With DFT-PBEsol, we obtain for alpha-Sr2CrO4 a DOS within ~0.2 eV of EF of 0.374 states/eV per atom, a spin polarization near the Fermi level of 90.23 % and a maximum spin magnetic moment on a single atom of 1.764 μ_B.
Calculations on SnNbH4 in R-3m with PET-OMat-S (machine-learned potential) (remark: without LO-TO splitting) yield a highest Γ-point phonon frequency of 1577 cm^-1.
Calculations on Rb2InGaSe4 in I-42m with AM05 yield a ΔHf of -1.00 eV atom⁻¹.
Calculations on monoclinic PdAu3 in C2/m ((100)-plane biaxial strain: +2.4%) with EAM (force field) yield an atomic volume of 16.7 Å³/atom.
When Ni (Fm-3m) is measured, the Debye temperature is 456 K (bulk). With DFT-PBEsol, we obtain for gamma-Ni a Debye temperature derived from elastic moduli of 512.3 K.
Calculations on monoclinic Ti2AgCu3Al2 in Pm with DFT-PBE yield a ΔHf of -0.14 eV atom⁻¹.
With PET-OMAD-S (machine-learned potential), we obtain for cubic GaSb3N4 in P-43m (remark: without LO-TO splitting) a highest Γ-point phonon frequency of 463 cm^-1.
When ScN (Fm-3m) is measured, the highest zone-centre phonon is 340.7 cm⁻¹ (film, spectroscopic ellipsometry). With DFT-PBE, we obtain for rock-salt ScN (remark: without LO-TO splitting) a highest Γ-point phonon frequency of 290 cm^-1.
Calculations on monoclinic MgGeO3 in C2/m ((001) plane strained biaxially by +3%, remaining dimensions unchanged) with DFT-PBE (remark: doubtful) yield a hole conductivity effective mass (directional harmonic mean) of 5.546 m_e.
With DFT-r2SCAN, we obtain for Y2CN in R-3m a ΔHf of -1.02 eV atom⁻¹.
With DFT-PBE, we obtain for tetragonal ordered SnZr0.5Ti0.5O3 in P4mm a hole conductivity effective mass (directional harmonic mean) of 0.456 m_e.
Calculations on triclinic ordered Hf0.25Zr0.75O2 in P1 ((001)-plane biaxial strain: -4.5%) with MACE-MPA-0+D3(BJ) (machine-learned potential) yield a strain energy of 54.98 meV/atom and a mean in-plane normal stress in the tension-positive convention of -16.99 GPa.
With DFT-PBEsol, we obtain for monoclinic IrCoCu4Al6 in P2/m (under 4 GPa pressure) a DOS within ~0.4 eV of EF of 0.342 states/eV per atom.
Calculations on CaCO3 in Pnma with DFT-PBE yield a calculated Eg^dir of 4.715 eV.
With DFT-r2SCAN, we obtain for orthorhombic YScAlN3 in Imm2 (remark: doubtful) an effective mass of electrons of 0.33 m_e.
Calculations on GaAl2 in P-3m1 with DFT-PBEsol yield an atomic volume of 16.7 Å³/atom.
With PBE+U, we obtain for NaFeF3 in Cmcm (spins alternating (001) planes) a net magnetic moment μ of 0.00 μ_B/atom.
Measurements on unstrained AlAs (zinc blende, F-43m) find a highest zone-centre phonon of 363 cm⁻¹ (Raman). With DFT-PBE, we obtain for zinc-blende AlAs in F-43m ((001)-plane biaxial strain: +0.5%) (remark: without LO-TO splitting) a highest Γ-point phonon frequency of 344 cm^-1.
Calculations on monoclinic HgAl5 in P2/m with DFT-PBE yield a calculated bandgap of 0.00 eV.
When Ta2O5 (Amm2) is measured, the band gap is 4.0 eV (powder, diffuse reflectance). With DFT-HSE06, we obtain for Ta2O5 in Pmmn a calculated Eg^dir of 4.099 eV.
Calculations on bcc Nb with PET-OMat-S (machine-learned potential) yield a total energy with respect to the P6/mmm structure of -214.1 meV/atom.
Calculations on AlBNP in P-6m2 (-1% uniaxial strain along [11-20]) with PBE+D3(BJ) (remark: doubtful: the gap is so narrow that the bands may be crossed or inverted) yield a calculated Eg^dir of 0.463 eV.
In the lab, LaScO3 (Pnma) shows a band gap of 6.0 eV (onset of optical conductivity). Calculations on orthorhombic LaScO3 in Pnma with DFT-r2SCAN yield a calculated Eg^dir of 4.565 eV.
Calculations on monoclinic ordered SnS0.5Se1.5 in Pm (+1.6% strain applied along the [001] axis) with PET-OMAD-S+D3(BJ) (machine-learned potential) yield a strain energy of 1.420 meV/atom and an applied uniaxial stress (σ > 0 for tension) of 1.262 GPa.